Simulation summary

Q: What does PBE+D3(BJ) give for GaSbSe2Te in R3m, No. 160?
A: The E_f is -0.24 eV/atom.

Q: What does PBEsol give for a two-dimensional crystal of ZrS2 (+2% biaxial strain in its plane)?
A: The electron affinity (EA) is 5.24 eV.

Task: estimate the SevenNet-0 (machine-learned potential) result for Mg2EuSb2 in P-3m1, No. 164 (at 6 GPa).
Answer: mean atomic volume 26.6 Å^3/atom
As measured, Mg2EuSb2 (P-3m1) at ambient pressure has a volume of 29.49 Å³/atom (diffraction).

Q: What does PBEsol give for Au2Mn in I4/mmm, No. 139 (at 5 GPa)?
A: The N(E) within ~0.2 eV of EF is 0.315 states/eV per atom, the average Fermi velocity is 8.051 10⁵ m/s, the spin polarization P close to the Fermi level is -0.69 % and the largest atomic spin magnetic moment is 3.844 μB.
As measured, Au2Mn (I4/mmm) at ambient pressure has an ordered moment of 3.6 μB (powder, for Mn, 0 K, neutron diffraction).

Q: What does PBEsol give for Ta3N5 in Imm2, No. 44 (remark: doubtful)?
A: The electron band mass is 0.43 mₑ.

Task: estimate the PET-OMat-S (machine-learned potential) result for CdY4As4S in R3m, No. 160 (-1% uniaxial strain along [0001]).
Answer: elastic strain energy 0.335 meV per atom and σ_uniaxial (tensile > 0) -0.318 GPa

Task: estimate the PET-OMat-S (machine-learned potential) result for ordered TaW0.5Mo1.5C3 in Cm, No. 8 (+4.5% uniaxial strain along [001]).
Answer: elastic strain energy 19.63 meV per atom and σ_uniaxial (tensile > 0) 12.30 GPa

Task: estimate the r2SCAN result for ordered Si0.5Sn0.5 in Cm, No. 8 (-0.75% uniaxial strain along [010]).
Answer: lattice parameter a 14.04 Å, length of lattice vector b 4.177 Å, unit-cell edge length c 6.036 Å, D_calc 4.558 g/cm³, mean nearest-neighbour distance 2.489 Å and shortest center-to-vertex distance in the Sn coordination polyhedron 2.591 Å